DFT results

compound	space group	system	theory	remark	result	observed
TiNbRu4Al2 intermetallic	P4/mmm, no. 123	-	DFT-r2SCAN	-	a-axis length 4.317 Å; unit-cell parameter c 6.106 Å	-
C2 Nb1 Si1	P3m1, no. 156	-	DFT-PBEsol	-	a-axis length 3.194 Å; unit-cell parameter c 5.500 Å	-
Al2 As1 Bi1	R3m, no. 160	-	DFT-PBE	-	a-axis length 4.292 Å; unit-cell parameter c 21.14 Å; volumetric mass density 4.991 g/cc; average nearest-neighbor distance 2.565 Å; mean As–neighbor distance (4 nearest neighbors) 2.560 Å	-
Y5Ir3	P4/ncc	-	DFT-r2SCAN	-	a-axis length 10.88 Å; unit-cell parameter c 6.393 Å	-
CuInO2 (copper indium oxide)	P3m1, no. 156	-	DFT-PBEsol	-	a-axis length 3.424 Å; unit-cell parameter c 5.350 Å; volumetric mass density 6.432 g/cc; average nearest-neighbor distance 2.057 Å; minimum nearest-neighbour distance 1.998 Å	-
Pt1 S2 Se4 Sn2	Cm, no. 8	-	PBE+D3(BJ)	-	a-axis length 13.02 Å; lattice constant b 3.757 Å; unit-cell parameter c 8.586 Å; volumetric mass density 6.552 g/cc; average nearest-neighbor distance 2.551 Å; angle β between the conventional lattice vectors a and c 101.3 deg	-
HfSnO4 (hafnium tin oxide)	P-3m1, no. 164	N-for-O substitution (next to 3 Sn), 1/16 substitution	PBE+D3(BJ)	-	a-axis length 3.236 Å; unit-cell parameter c 9.127 Å; average distance from the impurity site to the 3 nearest atoms 2.130 Å; per-atom volume change ΔV/V_0 -0.041 %	-
S2 Se3 Te3 Zr4	P3m1, no. 156	-	r2SCAN+rVV10	-	a-axis length 3.747 Å; unit-cell parameter c 26.71 Å	-
MgZnO2 (magnesium zinc oxide)	R3m, no. 160	N-for-O substitution (next to 3 Mg and 1 Zn), in-plane biaxial strain of +3%, (0001) orientation (pseudocubic {111}), 1-in-14 substitution	DFT-PBE	-	a-axis length 3.369 Å; unit-cell parameter c 15.56 Å; average distance from the impurity site to the 4 nearest atoms 2.061 Å; per-atom volume change ΔV/V_0 -0.064 %	-
Na3Sn intermetallic	I4/mmm, no. 139	-	DFT-PBEsol	-	a-axis length 4.790 Å; unit-cell parameter c 9.550 Å; volumetric mass density 2.844 g/cc; average nearest-neighbor distance 3.382 Å; minimum nearest-neighbour distance 3.382 Å	-
Mo1 Se3 Te1 W1	P3m1, no. 156	Cr-for-Mo substitution, 1/4 substitution	rev-vdW-DF2	doubtful	a-axis length 3.349 Å; unit-cell parameter c 13.30 Å; average distance from the impurity site to the 6 nearest atoms 2.553 Å; per-atom volume change ΔV/V_0 -0.793 %	-
MoRu2Co intermetallic	P4/mmm, no. 123	-	DFT-PBE	-	a-axis length 3.785 Å; unit-cell parameter c 3.741 Å	-
Cd4 S1 Se2 Te1	P3m1, no. 156	-	DFT-PBE	-	a-axis length 4.413 Å; unit-cell parameter c 14.42 Å	-
BiSb3Se6	Cm	-	PBE+D3(BJ)	-	a-axis length 7.028 Å; lattice constant b 4.053 Å; unit-cell parameter c 18.88 Å; volumetric mass density 6.521 g/cc; average nearest-neighbor distance 2.848 Å; mean Bi–neighbor distance (6 nearest neighbors) 2.953 Å	-
Al3 As1 In5 P7	Cm, no. 8	Pb-for-In substitution (site 1 of 4), Pb doping level: 20%	DFT-PBEsol	-	a-axis length 8.216 Å; lattice constant b 8.179 Å; unit-cell parameter c 12.25 Å; average distance from the impurity site to the 4 nearest atoms 2.710 Å; per-atom volume change ΔV/V_0 2.330 %	-
W3MoSi8	Cmmm	-	DFT-PBE	-	a-axis length 4.563 Å; lattice constant b 7.866 Å; unit-cell parameter c 9.127 Å	-
Sc5InAlN7	Cm	-	DFT-PBEsol	-	a-axis length 13.69 Å; lattice constant b 3.149 Å; unit-cell parameter c 7.711 Å	-
A15 Nb3Ge	Pm-3n, no. 223	-	DFT-PBEsol	-	a-axis length 5.103 Å	a = 5.174 Å (A15)
WTe2 (tungsten telluride)	Pmn21, no. 31	-	PBE+D3(BJ)	-	a-axis length 3.489 Å; lattice constant b 6.268 Å; unit-cell parameter c 13.56 Å	a = 3.496, b = 6.282, c = 14.073 Å (orthorhombic Td, earlier experimental lattice parameter, on the paper's own axes)
WMo2S3Se3	Cm	-	PBE+D3(BJ)	-	a-axis length 12.55 Å; lattice constant b 3.216 Å; unit-cell parameter c 9.705 Å; volumetric mass density 7.052 g/cc; average nearest-neighbor distance 2.441 Å; angle β between the conventional lattice vectors a and c 121.6 deg	-
sinoite (Si2N2O)	-	As-for-O substitution, 1/6 substitution	DFT-PBEsol	-	a-axis length 9.188 Å; lattice constant b 5.509 Å; unit-cell parameter c 4.858 Å; average distance from the impurity site to the 2 nearest atoms 2.285 Å; per-atom volume change ΔV/V_0 2.455 %	-
ScGaAlN3 (scandium gallium aluminum nitride)	P3m1, no. 156	S-for-N substitution (site 1 of 6), S doping level: 5.56%	DFT-PBE	-	a-axis length 3.313 Å; unit-cell parameter c 16.13 Å; average distance from the impurity site to the 4 nearest atoms 2.423 Å; per-atom volume change ΔV/V_0 3.582 %	-
PtPdSi2 (platinum palladium silicide)	P21/m, no. 11	Ge-for-Si substitution (site 1 of 2), ε_biaxial = -3%, strain plane (010) in the ordered-cell basis, doping level 1/16	DFT-PBEsol	-	a-axis length 5.376 Å; lattice constant b 3.701 Å; unit-cell parameter c 5.799 Å; average distance from the impurity site to the 8 nearest atoms 2.626 Å; per-atom volume change ΔV/V_0 0.411 %	-
GaAlN2 (gallium aluminum nitride)	P3m1, no. 156	-	DFT-PBEsol	-	a-axis length 3.148 Å; unit-cell parameter c 5.100 Å; volumetric mass density 4.732 g/cc; average nearest-neighbor distance 1.910 Å; mean Ga–neighbor distance (4 nearest neighbors) 1.941 Å	-